Calculated properties

We ran hybrid DFT (HSE06) on ordered Ge0.5Sn0.5TiC (I-4m2) (remark: doubtful) and found that its calculated direct band gap is 0.355 eV. We ran MACE-MPA-0 (machine-learned potential) on ordered Sn0.5Si6.5Pb (P-42m) (using the SnGe2Si13 cell parameters) and found that its bulk modulus B_0 is 108 GPa. When Ag1 F6 Rb1 Si1 (P312) is calculated with DFT (r2SCAN), the bulk modulus B_0 is 28 GPa. We ran HISS on O1 S2 Y2 (P4/nmm) and found that its calculated band gap is 0.89 eV. We ran DFT (r2SCAN) on Y2Ni3ZnGe4 (P-4m2) (at 4 GPa) and found that its D(E) averaged from about 0.2 eV below to about 0.2 eV above E_F is 0.332 states/eV per atom. When ilmenite-type ZnGeO3 (R-3) (+1.5% shear strain between [0001] and [1-100]) is calculated with rigid-ion Morse (force field), the strain energy is 0.386 meV atom⁻¹ and the tangential stress is 0.835 GPa. When ordered In0.6Ga0.4N (I-4m2) is calculated with SevenNet-l3i5 (machine-learned potential), the G_H is 60.06 GPa, the Young's modulus E in the Hill approximation is 157.9 GPa, the elastic constant C11 is 245.6 GPa, the elastic constant C12 is 60.38 GPa, the elastic constant C13 is 118.8 GPa and the elastic constant C33 is 189.7 GPa. When Co1 Fe1 Ir2 (Pmmn) (-1% equibiaxial strain in (001)) is calculated with DFT (r2SCAN) (remark: doubtful), the volume is 12.7 A^3/atom. When Al1 Co5 (P-62m) (+1% equibiaxial strain in (0001)) is calculated with EAM (force field), the volume is 11.0 A^3/atom. When As1 C1 Nb1 Zr1 (P-3m1) (ordered P-3m1 structure with 15% unlike-atom pairs) is calculated with r²SCAN-L (remark: doubtful: it includes the strain energy of another functional's geometry), the heat of formation is -0.91 eV per atom. We ran DFT-PBEsol on In1 Ni3 (Pm-3m) (shear strain of +1.5% between the [001] and [110] directions) and found that its calculated band gap is 0.00 eV. Experimentally, unstrained In1 Ni3 (P63/mmc) has a band gap of 0 eV (a metal, no gap). We ran PET-OMat-S+D3(BJ) (machine-learned potential) on F6 Se1 (Im-3m) (P = 6 GPa) and found that its elastic constant C11 is 150.6 GPa, its elastic constant C12 is 14.26 GPa and its elastic constant C44 is -2.82 GPa. We ran mBEEF on Ba2RuPbS6 (P4/mmm) (at 3 GPa) (remark: doubtful) and found that its degree of spin polarisation around E_F is -55.52 %. We ran DFT-PBEsol on ordered Ag2Si0.5Ge0.5S3 (Cm) (P = 2 GPa) and found that its electron band mass is 0.17 m_0. When RuNi3Al4 (P4/mmm) is calculated with DFT-PBEsol, the bulk modulus B_0 is 185 GPa. We ran r²SCAN+D3(BJ) on C6H2B2Cl2Se4 (P-1) (-1% equibiaxial strain in (001)) and found that its volume is 19.0 A^3/atom. We ran PBEsol+DMFT on Al5 Ir1 Ni3 Pt1 (P4mm) and found that its largest lasting magnetic moment of any d shell in the paramagnetic regime is 0.048 Bohr magnetons, its maximum equal-time d-shell moment is 0.942 Bohr magnetons and its mass enhancement m*/m is 1.106. When O6 Th1 Ti1 Zr1 (Cm) is calculated with DD-RSH-CAM+SOC, the calculated band gap is 6.37 eV. When ordered In0.5GaAl0.5PN (P2) (+1% uniaxial deformation along [010]) is calculated with DFT (r2SCAN), the volume is 16.4 A^3/atom. When Na2 S4 Ta1 V1 (P-6m2) is calculated with hybrid DFT (HSE06), the lattice constant a is 3.317 Å, the unit cell dimension c is 14.11 Å, the ρ is 5.017 g/cc and the mean nearest-neighbour (NN) spacing is 2.519 Å. When N2 Te1 Zr2 (Immm) is calculated with hybrid DFT (HSE06), the calculated direct band gap is 1.327 eV. When Ag1 Au1 O2 Sn1 (C2/c) is calculated with DFT (r2SCAN), the calculated band gap is 0.90 eV. We ran MACE-MPA-0 (machine-learned potential) on ordered LiTa0.5Nb0.5O3 (R3) and found that its volume is 11.0 A^3/atom. When Cl6 Cu1 In1 Ti1 (P312) is calculated with DFT-PBEsol, the volume is 25.1 A^3/atom.